DFT results

When tetragonal Hf2SbTi [#82] is calculated with r2SCAN, the cell volume per atom is 21 Å³/atom.
When monoclinic germanium(II) chloride (GeCl2) [#14] is calculated with rev-vdW-DF2, the cell volume per atom is 28 Å³/atom.
When cubic Hf2PdTc [#225] is calculated with PBEsol, the cell volume per atom is 17 Å³/atom.
We ran optB86b-vdW on monoclinic F5H4NO [#5] and found that its cell volume per atom is 11 Å³/atom.
When orthorhombic BrClS2Sc2 [#25] is calculated with rev-vdW-DF2, the cell volume per atom is 24 Å³/atom.
We ran r2SCAN+U on Li2Ni2TiO5 [C2] and found that its cell volume per atom is 9 Å³/atom.
In the lab, SnV3 (Pm-3n) shows a volume of 15.23 Å³/atom (diffraction). We ran r2SCAN on orthorhombic SnV3 [#63] and found that its cell volume per atom is 15 Å³/atom.
We ran r2SCAN+rVV10 on trigonal Br6Ca2Pb [#162] and found that its cell volume per atom is 33 Å³/atom.
When tetragonal GeSbTh [#129] is calculated with r2SCAN, the cell volume per atom is 27 Å³/atom.
When tetragonal GeInLiTe4 [#82] is calculated with r2SCAN+rVV10, the cell volume per atom is 32 Å³/atom.
When cubic Br6CdHgRb2 [#225] is calculated with r2SCAN+rVV10, the cell volume per atom is 33 Å³/atom.
We ran r2SCAN on rhombohedral strontium orthoarsenate (Sr3(AsO4)2) [#166] and found that its cell volume per atom is 14 Å³/atom.
When cristobalite-like germanium diselenide [#122] is calculated with r2SCAN+D4, the cell volume per atom is 27 Å³/atom.
We ran r2SCAN on orthorhombic CRe2SiTb [#63] and found that its cell volume per atom is 16 Å³/atom.
We ran r2SCAN on tetragonal H6NaPt2Sr [#123] and found that its cell volume per atom is 10 Å³/atom.
We ran r2SCAN on V3Co [Pm-3n] and found that its cell volume per atom is 12 Å³/atom.
We ran r2SCAN on cubic Al3Cd2O6 [#217] and found that its cell volume per atom is 14 Å³/atom.
We ran LDA on orthorhombic FO6P2Y [#24] and found that its cell volume per atom is 13 Å³/atom.
When tetragonal B2SiTaW4 [#140] is calculated with r2SCAN, the cell volume per atom is 13 Å³/atom.
We ran HSE06 on trigonal CaClNZn [#164] and found that its cell volume per atom is 18 Å³/atom.
We ran r2SCAN on orthorhombic AgLiSb2Sr2 [#59] and found that its cell volume per atom is 28 Å³/atom.
When monoclinic Br2Hg3 [#12] is calculated with r2SCAN+D4, the cell volume per atom is 31 Å³/atom.
We ran r2SCAN on NaAsF6 [I4/m] and found that its cell volume per atom is 16 Å³/atom.
When orthorhombic GeMgSc [#62] is calculated with r2SCAN, the cell volume per atom is 20 Å³/atom.